DFT results

trigonal CdZn2Hg3S3Se3 (P31m) by PET-OMAD-S (machine-learned potential) -> compression modulus 58 GPa
orthorhombic ordered Mg0.25Zn0.75Se (Pmm2) by PBE -> compression modulus 54 GPa
PbSi3C4 (P3m1) by PET-OMat-S (machine-learned potential) -> compression modulus 164 GPa
Sc2PtPdBi2 (R3m) by SevenNet-0 (machine-learned potential) -> compression modulus 93 GPa
AuCu3-type Sn3Y (Pm-3m) by PBE -> compression modulus 57 GPa
rhombohedral ordered Sc0.5In0.5N (R-3m) by PBE -> compression modulus 179 GPa
orthorhombic Sn2CuAu (Imm2) by SevenNet-0 (machine-learned potential) -> compression modulus 73 GPa
rock-salt HgS (Fm-3m) by PBEsol -> compression modulus 82 GPa; vs experiment: HgS (P3221): bulk modulus = 19.4 GPa (powder, high-pressure X-ray diffraction to 20 GPa)
monoclinic Cd3Te3O10 (P2_1) by MACE-MPA-0+D3(BJ) (machine-learned potential) -> compression modulus 59 GPa
seifertite (SiO2) (Pbcn) by PBEsol -> compression modulus 310 GPa; vs experiment: SiO2 (amorphous, fused silica): bulk modulus = 38 GPa
Au by revTPSS -> compression modulus 178 GPa; vs experiment: bulk modulus = 180 GPa (fcc)
trigonal NiCo2Ru3 (P-3m1) by PET-OMat-S (machine-learned potential) -> compression modulus 233 GPa
antiperovskite Sr3NP (Pm-3m) by PBEsol -> compression modulus 54 GPa
orthorhombic ordered In0.5Al0.5As0.5Sb0.5 (Pmm2) by PBEsol -> compression modulus 54 GPa
trigonal SnSi5C6 (P3m1) by PET-OMat-S (machine-learned potential) -> compression modulus 183 GPa
hexagonal CuTi (P-6m2) by EAM (force field) (remark: doubtful: it relaxed to a cell whose proportions differ from the given one's by over 8%) -> compression modulus 97 GPa